Calculated properties

Compound, Symmetry, Case, Theory, Remark, top zone-centre optical mode [cm⁻¹], lab value
Ti4GeSi, P-6m2, -, DFT-PBE, without LO-TO splitting, 346, -
TaMo2N3, P-3m1, -, SevenNet-l3i5 (machine-learned potential), without LO-TO splitting, 541, -
FeIrPt2, Fm-3m, -, SevenNet-0 (machine-learned potential), without LO-TO splitting, 164, -
Cs2CuScI6, Fm-3m, -, PET-MAD-S 1.6 (machine-learned potential), without LO-TO splitting, 186, -
6R-lead iodide, -, -, r2SCAN+rVV10, without LO-TO splitting, 114, "PbI2 (layered hexagonal, P-3m1): highest zone-centre phonon 94.1 cm⁻¹ (film, 300 K, Raman)"
HfSeTe, -, "freestanding sheet, isotropic in-plane strain of +1.2%", DFT-PBE, without LO-TO splitting, 197, -
TaC, P63/mmc, -, DFT-PBEsol, without LO-TO splitting, 712, -
MoSeTe, -, "freestanding sheet, isotropic in-plane strain of +4.8%", Stillinger-Weber (force field), without LO-TO splitting, 379, -
LiBi6Se8, R-3, -, GFN1-xTB (tight binding), without LO-TO splitting, 248, -
4H diamond (carbon), P63/mmc, -0.8% uniaxial strain parallel to [0001], DFT-PBEsol, without LO-TO splitting, 1336, "unstrained C (diamond, Fd-3m): highest zone-centre phonon 1331 cm⁻¹ (Raman)"
TiSiO4, Cmmm, -2.25% uniaxial strain along [100], DFT-PBE, without LO-TO splitting, 844, -
LiAu2, P-3m1, (0001) in-plane biaxial strain of +3.6%, DFT-PBE, without LO-TO splitting, 385, -
In3GaTe3Se, Immm, -, PET-OMAD-S (machine-learned potential), without LO-TO splitting, 139, -
2H-aluminum nitride, -, -, MEAM (force field), without LO-TO splitting, 803, "AlN (F-43m): highest zone-centre phonon 646 cm⁻¹ (film, infrared spectroscopic ellipsometry)"
ZnSnO3, C2/m, -, rigid-ion Morse (force field), without LO-TO splitting, 819, -
elpasolite CLLC, Fm-3m, -, DFT-PBEsol, without LO-TO splitting, 276, -